DFT results

| Formula | Symmetry | System | Functional | Remark | Work function [eV] | experiment |
|---|---|---|---|---|---|---|
| (001)-oriented copper dialuminide surface | I4/mcm | outer planes as cut: Cu2/Al4/Cu2/Al4 at depths of 0.0/1.2/2.4/3.7 Å, axes: 6.0 × 6.0 × 4.9 Å | optB88-vdW//rev-vdW-DF2 | not checked against measurements | 4.56 | - |
| (100)-oriented iridium monosilicide surface | Pnma | outer planes as cut: Si/Ir2/Si/Si at depths of 0.0/1.0/2.0/2.8 Å, axes: 5.6 × 3.3 × 6.3 Å | r2SCAN+rVV10//rev-vdW-DF2 | not checked against measurements | 5.06 | IrSi (Pnma): work function 5.08 eV (photoemission in UHV) |